PbZn4Te5 [I-4m2]
functional: HSE06 hybrid DFT
calculated band gap: 1.4 eV

wurtzite CdSe [P63mc], +1.2% uniaxial strain along [1-100]
functional: OFR2
volume: 28 Å³/atom
observed: unstrained CdSe (P63mc): volume = 28.05 Å³/atom (diffraction)